## Ta2TiCo9 (space group P-3m1), -3% biaxial strain in the (0001) plane
DFT (r2SCAN) results
mean atomic volume: 11.0 Å³ per atom

## W4SeTe7 (space group Cm), +1.6% uniaxial strain along [001]
rVV10 results
mean atomic volume: 26.2 Å³ per atom

## Mg2YZn3 (space group P4/mmm)
DFT (LDA) results
mean atomic volume: 17.8 Å³ per atom

## Zr2PtAl3 (space group P3m1)
SevenNet-0 (machine-learned potential) results
mean atomic volume: 18.3 Å³ per atom

## CaCuTeF (space group P4/nmm), -1.5% biaxial strain in the (001) plane
hybrid DFT (HSE06) results
mean atomic volume: 18.9 Å³ per atom

## ordered Zr0.5Ti0.5Zn5 (space group C2/m)
HISS results
mean atomic volume: 15.4 Å³ per atom

## ScLiO2 (space group R-3m)
rigid-ion Morse (force field) results
mean atomic volume: 12.9 Å³ per atom

## Hf3Nb5Ru4 (space group I4/mmm)
hybrid DFT (HSE06) results
mean atomic volume: 17.2 Å³ per atom

## LiGaS2 (space group I-42d)
DFT (r2SCAN) results
mean atomic volume: 20.0 Å³ per atom
measured: LiGaS2 (Pna21): volume 20.01 Å³/atom (diffraction)

## HfTiMoZn (space group P4mm)
r²SCAN+SOC results
mean atomic volume: 16.9 Å³ per atom

## Mg2AgZn2Hg (space group C2/m)
hybrid DFT (HSE06) results
mean atomic volume: 18.6 Å³ per atom

## CoCN2 (space group P63/mmc)
PET-OMat-S (machine-learned potential) results
mean atomic volume: 9.1 Å³ per atom

## ordered SrSi0.5Ge0.5O3 (space group Fm-3m)
MACE-MPA-0 (machine-learned potential) results
mean atomic volume: 10.7 Å³ per atom

## PbTe (space group P63/mmc), -0.8% uniaxial strain along [11-20]
PBEsol0 results
mean atomic volume: 33.7 Å³ per atom
measured: unstrained PbTe (Fm-3m): volume 33.36 Å³/atom (120 K, diffraction)

## CuHg2GaTeS3 (space group P1)
DFT (LDA) results
mean atomic volume: 22.9 Å³ per atom

## antifluorite Li2Te (space group Fm-3m), -0.5% biaxial strain in the (001) plane
hybrid DFT (HSE06) results
mean atomic volume: 22.5 Å³ per atom
measured: unstrained Li2Te (Fm-3m): volume 22.93 Å³/atom (diffraction)

## Mg3SSe2 (space group Immm), -2% biaxial strain in the (001) plane
DFT (r2SCAN) results
mean atomic volume: 18.9 Å³ per atom

## Te4AsP3Se2 (space group Cm)
PET-OMat-S+D3(BJ) (machine-learned potential) results
mean atomic volume: 24.0 Å³ per atom

## Si2GeSn (space group Cm)
PET-OMat-S (machine-learned potential) results
mean atomic volume: 25.8 Å³ per atom

## ZrAgIn (space group P63/mmc)
hybrid DFT (HSE06) results
mean atomic volume: 20.5 Å³ per atom

## MgTiPtIr (space group F-43m)
r²SCAN+SOC results
mean atomic volume: 15.1 Å³ per atom

## SrSnP2O8 (space group C2/m)
r²SCAN+D3(BJ)-ATM results
mean atomic volume: 13.2 Å³ per atom
measured: SrSnP2O8 (C2/c): volume 13.23 Å³/atom (293 K, diffraction)

## AgPd3Al3 (space group Imm2)
DFT (r2SCAN) results
mean atomic volume: 15.1 Å³ per atom

## Ni4LiCu (space group P2/m)
hybrid DFT (HSE06) results
remark: doubtful
mean atomic volume: 11.5 Å³ per atom